DFT results

Within GGA-PBE, monoclinic lead sesquioxide (Pb$_2$O$_3$) in #14 (under uniaxial strain of +2.4% in the [100] direction) is found to have an electron band mass of 1.45 mₑ.
Pt6GeSi2 in P-6 (-2% uniaxial strain along [0001]) was studied in r²SCAN, where its volume equals 14.8 A^3/atom.
BaSr2Mn10O17 in R-3m was studied in r²SCAN, where its largest local spin magnetic moment μ$_{spin}$ equals 4.320 Bohr magnetons.
CoPtNi6 in P4/mmm was studied in r²SCAN (remark: doubtful: it includes the strain energy of another functional's geometry), where its formation enthalpy equals -0.04 eV per atom.
orthorhombic ScTaB$_2$ in #31 (ε$_{biax}$ = +1.5% in the (010) plane, all other strains zero) was studied in GGA-PBEsol, where its density of states within about 0.2 eV of the Fermi energy equals 0.528 states/eV per atom, its E(ε) − E(0) equals 8.335 meV per atom and its mean in-plane normal stress in the tension-positive convention equals 7.408 GPa.
Within r²SCAN, body-centered cubic tantalum metal is found to have a density of states within about 0.2 eV of the Fermi energy of 1.263 states/eV per atom and an average Fermi velocity of 6.131 10⁵ m/s.
Within GGA-PBEsol, trigonal CoAgCu in #156 (-3% (0001) biaxial strain) is found to have a volume of 12.5 A^3/atom.
monoclinic RuCoNi$_2$Ge$_4$ in #6 (+3% (001) biaxial strain) was studied in GGA-PBEsol, where its longest Ge–neighbour distance in the first coordination sphere equals 2.868 Å and its strain perpendicular to the (001) plane equals -2.006 %.
Within PET-OMAD-S+D3(BJ) (machine-learned potential), hexagonal InAlO$_3$ in #194 (pressure: 3 GPa) (remark: without LO-TO splitting) is found to have a highest Γ-point phonon frequency of 784 cm⁻¹.
Within SevenNet-0 (machine-learned potential), trigonal PtCoPd in #156 is found to have a volume of 14.1 A^3/atom.
orthorhombic platinum digermanide (PtGe$_2$) in #58 was studied in GGA-PBEsol, where its volume equals 17.7 A^3/atom. As measured, PtGe2 (Pnnm) has a volume of 17.39 Å³/atom (diffraction).
In2MnPbTe4 in I-42m was studied in revPBE, where its net spin moment equals 0.00 μ_B/atom.
Within HSE06@PBE, trigonal NaLiTa$_2$O$_4$ in #164 (ε$_{biax}$ = +1.6% in the (0001) plane, all other strains zero) is found to have a computed VBM–CBM gap of 1.99 eV.
Sn3PtS8 in R-3m was studied in GLLB-SC, where its computed VBM–CBM gap equals 1.83 eV.
orthorhombic Cu$_3$Al in #47 was studied in GGA-PBEsol, where its formation enthalpy equals -0.15 eV per atom. In experiments on Cu3Al (phase not stated), the formation enthalpy is -16.8 kcal/mol (298 K).
rhombohedral RuCo$_2$PtSi$_4$ in #166 was studied in GGA-PBE, where its computed VBM–CBM gap equals 0.00 eV.
rhombohedral PbNi$_3$SnS$_2$ in #166 (-1.2% (0001) biaxial strain) was studied in GGA-PBE, where its strain perpendicular to the (0001) plane equals 1.509 %.
Within MACE-MPA-0 (machine-learned potential), HfTi2VO8 in P2 (remark: without LO-TO splitting) is found to have a highest Γ-point phonon frequency of 761 cm⁻¹.
Sr3Mg3N4 in P2/m was studied in GGA-PBE, where its G$_{Hill}$ equals 32.21 GPa, its Young's modulus (Voigt–Reuss–Hill average) equals 83.32 GPa, its isotropic Poisson ratio (VRH) equals 0.294, its polycrystalline longitudinal sound velocity equals 5.622 km s⁻¹, its aggregate shear-wave velocity V$_S$ equals 3.039 km s⁻¹ and its Θ$_D$ (elastic) equals 380.7 K.
orthorhombic CdZn$_2$SnSe$_2$Te$_2$ in #35 was studied in r²SCAN, where its formation enthalpy equals -0.47 eV per atom.
Within BLYP, tetragonal MnFePt$_6$ in #123 (remark: doubtful: it includes the strain energy of another functional's geometry) is found to have a formation enthalpy of -0.28 eV per atom.
Within PET-MAD-S 1.6 (machine-learned potential), tetragonal BST50 (BaSrTi$_2$O$_6$) in #123 (under uniaxial strain of +1.6% in the [001] direction) is found to have an E(ε) − E(0) of 2.431 meV per atom and a uniaxial stress (tension positive) of 3.954 GPa.
Within GGA-PBEsol, tetragonal NbCoAl$_2$ in #119 is found to have a D$_{calc}$ of 6.037 g/cc, a mean nearest-neighbour (NN) spacing of 2.692 Å, an a-axis length of 3.806 Å, a c lattice constant of 7.814 Å and an average Co-site bond length (12 nearest neighbors) of 2.715 Å.
hexagonal Ti$_4$GaC$_2$Bi in #187 (+1.5% [0001] uniaxial strain, lateral dimensions fixed) was studied in GGA-PBEsol, where its computed VBM–CBM gap equals 0.00 eV.